DFT results

1. Al2Au2SeS3 [P1]: DFT (PBEsol) (remark: doubtful) total (electronic + ionic) dielectric constant 13.3
2. B4NP2As [Pm]: PET-MAD-S 1.6 (machine-learned potential) V/N 10.6 A^3/atom
3. TaCaNO2 [I4/mcm]: BLYP (remark: doubtful: it includes the strain energy of another functional's geometry) ΔEf -2.48 eV atom⁻¹
4. BiCdS2Br [C2/m]: DFT (r2SCAN) V/N 25.4 A^3/atom; vs experiment: volume = 24.94 Å³/atom (293 K, diffraction)